Calculated properties

With r2SCAN, we obtain for cubic Ce3O8Zr [Pm-3m, cubic] (remark: doubtful: it includes the strain energy of another functional's geometry) an energy of formation of -3.74 eV per atom.

Calculations on monoclinic Al2NbO8Ta [P2, monoclinic] with PBE yield a volume of 10.3 Å³ per atom.

With PBEsol, we obtain for orthorhombic AuITe2 [Pmma, orthorhombic] a volume of 29.9 Å³ per atom. Measurements on AuITe2 (Pmma) find a volume of 30.24 Å³/atom (diffraction).

With HSE06@PBE, we obtain for a sheet of Ge2SSe [Pmc21] (4 layers) a calculated smallest direct gap of 1.488 eV. Experiment gives bulk Ge2SSe (alloy, Pnma) a smallest direct gap of 1.38 eV (polarised absorption and photoreflectance).

With r²SCAN+D3(BJ), we obtain for Bi_Se (site 1 of 4) in trigonal PtS2Se2Sn [P3m1, trigonal] (sublattice concentration 1/12) a substitution energy of 1.06 eV.

With rev-vdW-DF2, we obtain for BiSbTe3 [C2/m] (remark: doubtful: it includes the strain energy of another functional's geometry) an energy of formation of -0.17 eV per atom.

Calculations on the (11-20) trigonal GaInP2 surface [P3m1, trigonal] (t_film = 8.0 Å) with PBEsol yield an ionization potential of 5.44 eV.

Calculations on the (1 0 0) tetragonal HfO2 surface (t_film = 9.0 Å) with LDA yield a calculated band gap of 3.04 eV. Experimentally, bulk HfO2 (phase not stated) has a band gap of 5.65 eV (indirect).

With PET-MAD-S 1.6 (machine-learned potential), we obtain for Hf2NbTa2C5 [Imm2] an elastic Debye temperature of 519.3 K.

With PBEsol, we obtain for trigonal BGaP2 [P3m1, trigonal] a bulk modulus of 112 GPa.

With MACE-MPA-0 (machine-learned potential), we obtain for rhombohedral BrCu2Se [R3m, rhombohedral] a lowest optical phonon at the zone centre (negative if imaginary) of 46.01 cm⁻¹.

With optB88-vdW, we obtain for In2SbBi [P4mm] a volume of 31.4 Å³ per atom.